Calculated properties

Pd3Nb2Se8 (Pbam), -2.4% biaxial strain in the (010) plane
functional: DFT (PBE)
mean atomic volume: 23.5 Å3/atom

GeSi$_{2}$C$_{2}$Sn (Imm2, no. 44), (010) in-plane biaxial strain of +1.5%
functional: PET-OMat-S (machine-learned potential)
strain energy: 5.539 meV atom⁻¹
direction-averaged in-plane stress σ$_{ip}$ (positive for tension): 3.767 GPa

CsAgO (Cmcm)
functional: PBE+U+D3
bulk modulus B: 21 GPa

TlBr, sheet, ε$_{biax}$ = +1.6% in plane
functional: DFT-LDA
computed band gap: 2.80 eV

HfZr$_{3}$TiN$_{5}$ (Cm, no. 8), -1.2% [001] uniaxial strain
functional: DFT (PBE)
density of states within about 0.2 eV of the Fermi energy: 0.357 states/eV per atom

Hf2SSeTe2 (C2/m, No. 12)
functional: DFT (PBE)
ΔH$_{f}$: -1.11 eV atom⁻¹

Ti3Ta2Al11 (P4mm), +1.2% uniaxial strain along [100]
functional: EAM (force field)
mean atomic volume: 16.9 Å3/atom

GeSi$_{5}$ (C2/m, no. 12), -1.5% [010] uniaxial strain
functional: DFT-LDA
d$_{max}$ from Ge to its first coordination shell: 2.390 Å
mean lateral strain ε$_{lat}$: 0.295 %

GeS, sheet, ε$_{biax}$ = +2.4% in plane
functional: PBE0@PBE
computed min. direct gap: 3.359 eV

RuFe$_{3}$Sn$_{4}$ (R3, no. 146)
functional: DFT (PBEsol)
crystal density: 9.642 g cm⁻³
average nearest-neighbour interatomic distance: 2.603 Å
cell length a: 7.120 Å
unit-cell edge length c: 8.748 Å
average distance from the Sn site to its 13 nearest neighbors: 2.896 Å

Zn5SSe3Te (Imm2), +3% biaxial strain in the (001) plane, other dimensions held
functional: DFT-LDA
m$_{e}$*: 0.08 m0

ScSn2BiO6 (Imm2), -3% biaxial strain in the (001) plane
functional: DFT (PBE)
d$_{max}$ from O to its first coordination shell: 2.219 Å
perpendicular strain ε$_{⊥}$ along the (001) normal: 4.756 %

K$_{2}$Mn$_{3}$HfF$_{12}$ (R$\bar{3}$m, no. 166)
functional: PBE+U
mean atomic volume: 18.6 Å3/atom

wurtzite CdS (P63mc), -1% biaxial strain in the (10-10) plane
functional: DFT-LDA
strain energy: 1.431 meV atom⁻¹
direction-averaged in-plane stress σ$_{ip}$ (positive for tension): -0.860 GPa

Cu$_{4}$In$_{3}$AlO$_{8}$ (P2/m, no. 10), P = 4 GPa
functional: SCAN
computed band gap: 0.94 eV

NiPtF$_{6}$ (R$\bar{3}$, no. 148), (0001) in-plane biaxial strain of -0.75%
functional: PET-OMat-S (machine-learned potential)
mean atomic volume: 12.6 Å3/atom
observed: unstrained NiPtF6 (R-3): volume = 12.00 Å³/atom (diffraction)

TaNbSb$_{2}$ (Imm2, no. 44)
functional: MACE-MPA-0 (machine-learned potential)
G$_{H}$: 70.78 GPa
Hill Young's modulus E$_{H}$: 183.1 GPa
isotropic Poisson ratio (VRH): 0.293
polycrystalline longitudinal sound velocity: 4.923 km/s
aggregate shear-wave velocity V$_{S}$: 2.663 km/s
elastic-constant Debye temperature T$_{D}$: 318.1 K

WMoN$_{2}$ (P3m1, no. 156)
functional: DFT (r2SCAN)
density of states within about 0.2 eV of the Fermi energy: 0.330 states/eV per atom

Pb$_{3}$ZrTi$_{2}$O$_{9}$ (Cm, no. 8), (001) in-plane biaxial strain of +0.5%
functional: DFT (PBEsol)
d$_{max}$ from Zr to its first coordination shell: 2.303 Å
perpendicular strain ε$_{⊥}$ along the (001) normal: -0.279 %

wurtzite GaAs, +3.6% strain along the [0001] axis, no transverse cell relaxation
functional: GFN1-xTB (tight binding)
strain energy: 10.65 meV atom⁻¹
tension-positive uniaxial stress: 3.758 GPa

SnGeO4 (Cmmm)
functional: DFT (PBEsol)
remark: doubtful
ε$_{s}$: 13.6

Ag$_{2}$Y (Fd$\bar{3}$m, no. 227)
functional: PET-OMat-S (machine-learned potential)
mean atomic volume: 21.9 Å3/atom

Co$_{2}$Ni$_{2}$CuPd (P3m1, no. 156), +2% [0001] uniaxial strain
functional: MACE-MPA-0 (machine-learned potential)
mean atomic volume: 12.2 Å3/atom

Ag$_{2}$In (Cm, no. 8), (001) in-plane biaxial strain of +2.4%
functional: DFT (PBE)
mean atomic volume: 20.2 Å3/atom